First-principles data

With mBEEF, we obtain for CdZn$_{3}$Te$_{4}$ (cadmium zinc telluride) in P$\bar{4}$3m, #215 an atomic volume of 30.5 Å3/atom.
Calculations on Co2AlSi in Fm-3m (-0.8% biaxial strain in the (110) plane) with r²SCAN yield an atomic volume of 10.7 Å3/atom.
With optB88-vdW, we obtain for RbBaP (rubidium barium phosphide) in P6$_{3}$/mmc, #194 an atomic volume of 32.5 Å3/atom.
Calculations on Eu$_{6}$STe$_{5}$ in C2/m, #12 with GGA-PBEsol yield an atomic volume of 30.9 Å3/atom.
Calculations on RhCu$_{4}$Al$_{3}$ intermetallic in P3m1, #156 with MACE-MPA-0 (machine-learned potential) yield an atomic volume of 13.5 Å3/atom.
Calculations on delafossite silver indium oxide in R$\bar{3}$m, #166 with GGA-PBEsol yield an atomic volume of 14.7 Å3/atom. Experimentally, AgInO2 (R-3m) has a volume of 14.63 Å³/atom (diffraction).
With r²SCAN, we obtain for rhombohedral BiFeO3 in R3c (-1.5% uniaxial strain along [0001]) an atomic volume of 12.3 Å3/atom. Measurements on unstrained BiFeO3 (R3c) find a volume of 12.47 Å³/atom (295 K, diffraction).
With r²SCAN, we obtain for cubic hafnium(IV) nitride in I$\bar{4}$3d, #220 (+1.5% [110] uniaxial strain) an atomic volume of 10.9 Å3/atom. Measurements on unstrained Hf3N4 (I-43d) find a volume of 10.75 Å³/atom (diffraction).
Calculations on BNbO4 in I-4 with AM05 yield an atomic volume of 18.3 Å3/atom. In the lab, BNbO4 (I41/amd) shows a volume of 8.81 Å³/atom (diffraction).
Calculations on ZrV4W in F-43m with r²SCAN yield an atomic volume of 15.2 Å3/atom.
Calculations on GeBi$_{2}$Te$_{4}$ in R$\bar{3}$m, #166 with r2SCAN+rVV10 yield an atomic volume of 32.5 Å3/atom. Measurements on it find a volume of 29.61 Å³/atom (diffraction).
With GGA-PBEsol, we obtain for NaLi$_{2}$P (sodium lithium phosphide) in R3m, #160 an atomic volume of 19.1 Å3/atom.